Computed values

ZnTe (zinc telluride) (space group P6<sub>4</sub>22, #181); B3PW91; calculated largest E<sub>g</sub> near the Fermi energy 1.517 eV; calculated HOMO-LUMO energy gap ΔE<sub>HL</sub> 1.517 eV [expt.: ZnTe (cubic, F-43m): band gap = 2.25 eV (300 K)]
intermetallic LaCoAl(100) slab (space group Pbcm, #57), 5.6 Å film; r2SCAN+rVV10; surface formation energy 0.81 J m⁻²
antifluorite magnesium silicide, neutral vacant silicon site (Va<sub>Si</sub>), 48-atom cell; DFT (PBEsol) (remark: doubtful: the moment doesn't fit the electron count, so bands are partly filled on this k-mesh); total spin magnetic moment of the cell 1.7 Bohr magnetons; maximum site-projected spin moment 0.015 Bohr magnetons
titanium palladium germanide TiPdGe (space group P31m, #157), palladium-site ruthenium (Ru<sub>Pd</sub>), 1 in 9; SCAN+rVV10 (remark: doubtful: it includes the strain energy of another functional's geometry); substitutional energy 0.29 eV
SrTa2Nb2O6 (space group P4/mmm), neutral O vacancy (3-fold site), 33-atom cell, from the pure elements; r2SCAN+rVV10; formation enthalpy 6.57 eV
intermetallic Mg<sub>8</sub>Pt<sub>2</sub>Ni(110) slab (space group C2/m, #12), 12.8 Å film; DFT (PBEsol); surface formation energy 1.08 J m⁻²
HfTeHI (space group R3m, #160); evGW0@r2SCAN; calculated VBM–CBM gap 2.30 eV
cadmium mercury sulfide CdHgS<sub>2</sub>, (100) surface slab, about 10 Å thick ({110} on the underlying cubic axes), with Se for the outermost S; r2SCAN meta-GGA; valence band maximum below the vacuum level 5.66 eV
lithium calcium silver arsenide Li<sub>2</sub>CaAg<sub>2</sub>As<sub>2</sub> (space group R-3m, #166), neutral arsenic antisite on the silver site (As<sub>Ag</sub>), 28-atom cell, from the pure elements; HSE06 hybrid DFT (remark: doubtful: it includes the strain energy of another functional's geometry); formation enthalpy 1.15 eV
intermetallic TiRuRhZn (space group F-43m, #216); DFT (PBEsol); electronic DOS in a window of about ±0.2 eV centered on the Fermi energy 0.809 states/eV per atom; average Fermi velocity 3.398 10⁵ m/s; G<sub>VRH</sub> 85.84 GPa; Young's modulus E in the Hill approximation 227.8 GPa; c<sub>11</sub> 305.8 GPa; c<sub>12</sub> 175.6 GPa
YMn₂Si (space group R3m, rhombohedral), (112̄0) face, 7.7 Å film; DFT (PBEsol) (remark: doubtful); magnetic moment per atom 0.44 μ_B/atom
barium calcium silver arsenide BaCaAg<sub>2</sub>As<sub>2</sub> (space group P-3m1, #164), silver-site zinc (Zn<sub>Ag</sub>), 1 in 8; HSE06 hybrid DFT (remark: doubtful: it includes the strain energy of another functional's geometry); substitutional energy 0.64 eV
Mn<sub>3</sub>Si (trimanganese silicide) (space group Fm-3m, #225); PBEsol+DMFT; highest long-lived on-site d-electron moment in the paramagnetic (PM) phase 2.215 Bohr magnetons; largest instantaneous d-shell magnetic moment 2.693 Bohr magnetons
tetragonal Heusler FeRh<sub>2</sub>Sn(100) slab, 6.1 Å film; HSE03; electronic DOS in a window of about ±0.2 eV centered on the Fermi energy 0.419 states/eV per atom; spin polarization ratio near the Fermi energy -10.72 %; maximum site-projected spin moment 3.660 Bohr magnetons
intermetallic Pd<sub>3</sub>In(0001) slab (space group P6<sub>3</sub>/mmc, #194), 9.1 Å film; rVV10 (remark: doubtful: it includes the strain energy of another functional's geometry); surface formation energy 1.37 J m⁻²
titanium iron arsenide TiFeAs (space group P-62m, #189); r2SCAN meta-GGA; ρ<sub>calc</sub> 7.422 g/cc; mean distance to the closest neighbouring atom 2.440 Å; cell parameter a 6.121 Å; unit-cell parameter c 3.695 Å; mean As–neighbor distance (9 nearest neighbors) 2.496 Å
rock-salt PbSe (space group Fm-3m), Lu substituting for Pb, 25% Lu; r2SCAN meta-GGA; cell parameter a 6.072 Å; ⟨d<sub>NN</sub>⟩ (dopant site, 6-fold coordination) 3.036 Å; relative change in mean atomic volume -5.061 %
Ba2BiNbO6 (space group C2/c), Mg substituting for Bi, 1 in 4; r2SCAN+rVV10; calculated largest E<sub>g</sub> near the Fermi energy 2.374 eV; calculated HOMO-LUMO energy gap ΔE<sub>HL</sub> 0.000 eV [expt.: Ba2BiNbO6 (double perovskite, R-3): band gap = 2.8 eV (film, 300 K, UV-vis-NIR absorption)]
Pb<sub>3</sub>SSe<sub>2</sub> (space group C2/c, #15); SevenNet-l3i5 (machine-learned potential); G<sub>VRH</sub> 22.09 GPa; Young's modulus E in the Hill approximation 57.39 GPa; ν (Hill average) 0.299; v<sub>L</sub> (polycrystal) 3.157 km/s; polycrystalline transverse sound velocity 1.691 km/s; Debye temperature from elastic constants 182.8 K
Pb2Sn8Se5Te5 (space group P1), neutral Sn-on-Pb antisite (next to 6 Se), 40-atom cell, from the pure elements; r2SCAN meta-GGA; formation enthalpy 0.58 eV
Mn<sub>2</sub>Co<sub>4</sub>SiGe (space group P4/mmm, #123); BEEF-vdW; electronic DOS in a window of about ±0.4 eV centered on the Fermi energy 0.342 states/eV per atom; spin polarization ratio near the Fermi energy 77.65 %; maximum site-projected spin moment 3.079 Bohr magnetons
CoC<sub>4</sub>N<sub>2</sub>H<sub>4</sub>Cl<sub>2</sub> (space group Cmmm, #65); rVV10; magnetic moment per atom 0.08 μ_B/atom
calcium niobium oxide CaNbO<sub>3</sub> (space group R3c, #161), calcium-site silver (Ag<sub>Ca</sub>), 1 in 6; PBEsol+DMFT; highest long-lived on-site d-electron moment in the paramagnetic (PM) phase 0.229 Bohr magnetons; largest instantaneous d-shell magnetic moment 1.489 Bohr magnetons
intermetallic Y<sub>3</sub>Zn<sub>2</sub>Ga<sub>4</sub> (space group C2/m, #12); DFT-LDA; electronic DOS in a window of about ±0.4 eV centered on the Fermi energy 0.503 states/eV per atom